DFT results

γ′-Co3Ti, ε_biax = -0.75% in the (001) plane by AM05+SOC => density of states within about 0.2 eV of the Fermi level 1.234 states/eV per atom, largest spin moment on one atom 1.075 μB, largest orbital moment on one atom, in size 0.060 μB
hexagonal FeGe (space group P6/mmm), uniaxially strained by -1.2% along [1-100] by PBEsol+SOC => density of states within about 0.2 eV of the Fermi level 0.816 states/eV per atom, largest spin moment on one atom 1.521 μB, largest orbital moment on one atom, in size 0.047 μB [expt.: unstrained FeGe (P6/mmm): ordered moment = 1.6 μB (single crystal, for Fe, 4.2 K, single-crystal neutron diffraction)]